First-principles data

sX-LDA predicts that Cu3Au-type Pt3Pb has a density of states N(E) averaged over approximately E_F ± 0.2 eV of 0.138 states/eV per atom.

optB88-vdW gives Pb4CdS3Se2 (space group I4mm) (remark: doubtful: it includes the strain energy of another functional's geometry) an enthalpy of formation of -0.64 eV per atom.

EAM (force field) predicts that tetragonal FePdPt2 (space group P4/mmm) (+1.5% axial strain along [110] at fixed cross-section) has a softest optical mode frequency at q = 0 (negative if unstable) of 109.2 cm^-1.

HSE12s predicts that δ-AuSn (+1% uniaxial strain parallel to [11-20]) has a density of states N(E) averaged over approximately E_F ± 0.2 eV of 0.308 states/eV per atom and a ⟨v_F⟩ of 12.59 10⁵ m/s.

DFT-r2SCAN predicts that Ce2N2S (space group P-3m1) has an enthalpy of formation of -1.97 eV per atom.

SevenNet-l3i5 (machine-learned potential) gives monoclinic Rh2Co3Ni (space group C2/m) (-1% uniaxial strain parallel to [001]) a softest optical mode frequency at q = 0 (negative if unstable) of 102.2 cm^-1.

PET-MAD-S 1.6+D3(BJ) (machine-learned potential) gives tetragonal SrCu2Te2 (space group I4/mmm) (+2.4% uniaxial strain parallel to [100]) a softest optical mode frequency at q = 0 (negative if unstable) of 40.95 cm^-1.

PBEsol+DMFT predicts that tetragonal TaFeRh2 (space group P4/mmm) has a maximum PM-phase persistent d-shell moment of 1.406 Bohr magnetons, a max. instantaneous d moment of 2.162 Bohr magnetons and a mass enhancement m*/m of 2.698.

PBEsol+D3(BJ) gives Sr2Mg4Bi3Sb (space group Amm2) a S-wave velocity of the polycrystalline material of 1.445 km/s and a Debye temperature (elastic) of 159.2 K.

DFT-PBEsol predicts that tetragonal AgCu8 (space group I4/mmm) (+2.4% (001) biaxial strain) (remark: doubtful) has an E_strained − E_unstrained of 3.875 meV per atom.

PBE0 gives tetragonal ZnIn2SnN4 (space group I-42m) a cell volume per atom of 14.5 Å3/atom.

PET-MAD-S 1.6 (machine-learned potential) gives tetragonal MgCdO2 (space group I-42d) a shear modulus (VRH average) of 30.38 GPa, a VRH-averaged elastic modulus E of 83.68 GPa, a relative energy E_rel (reference: R-3m structure) of 68.93 meV per atom, a Voigt-Reuss-Hill Poisson ratio ν_VRH of 0.377, a speed of sound (longitudinal, polycrystalline) of 5.516 km/s and a S-wave velocity of the polycrystalline material of 2.449 km/s.

HISS gives orthorhombic Sc2TiN2 (space group Immm) (with the lattice vectors of Sc2ZrN2) a density of states N(E) averaged over approximately E_F ± 0.2 eV of 0.429 states/eV per atom.

WC gives tetragonal Ag5InSb (space group P4/mmm) a cell volume per atom of 20.1 Å3/atom.

optB88-vdW gives tetragonal SrAgF4 (space group I4/mcm) a theoretical E_g of 0.00 eV.

DFT (LDA) gives hexagonal CsZnAs (space group P-6m2) a single-crystal elastic constant C33 of 59.00 GPa, a single-crystal elastic constant C44 of 17.42 GPa, a Voigt-Reuss-Hill Poisson ratio ν_VRH of 0.239, a speed of sound (longitudinal, polycrystalline) of 3.654 km/s, a S-wave velocity of the polycrystalline material of 2.140 km/s and a Debye temperature (elastic) of 230.7 K.

HISS+SOC predicts that trigonal Al6PAs2Sb3 (space group P3m1) has a theoretical smallest valence-to-conduction band gap at the same k-point of 1.214 eV.

DFT-PBEsol gives hexagonal Zr2NbB6 (space group P6/mmm) an electron-phonon resistivity at 300 K of 6.2 μΩ·cm.

DFT-r2SCAN predicts that triclinic Bi2Te2SeS (space group P-1) has an enthalpy of formation of -0.28 eV per atom.

DFT-HSE06 gives rhombohedral Al2CO (space group R-3m) (under 12 GPa) a theoretical E_g of 2.01 eV.

r²SCAN+D3(BJ) gives tetragonal GaSbOS2 (space group P4/nmm) a density of states N(E) averaged over approximately E_F ± 0.2 eV of 0.138 states/eV per atom.

PET-OMat-S (machine-learned potential) predicts that triclinic Cu2HgBrCl2I (space group P1) (-0.8% (001) biaxial strain) has a softest optical mode frequency at q = 0 (negative if unstable) of 28.97 cm^-1.

In experiments on Ti2Ni (Fd-3m), the volume is 15.11 Å³/atom (diffraction). SCAN gives tetragonal Ti2Ni (space group I4/mmm) a cell volume per atom of 14.4 Å3/atom.

DFT-HSE06 predicts that monoclinic OsTlOCl4 (space group C2/m) (+1% (100) biaxial strain) has a theoretical E_g of 0.00 eV.